First-principles data

Formula & Symmetry & System & measured & Functional & Volume [A^3/atom] \\
\hline
Mn$_3$Si & P6$_3$/mmc, no. 194 & spins up-up-down & Mn3Si (Fm-3m): volume = 11.67 Å³/atom (diffraction) & PBEsol & 11.0 \\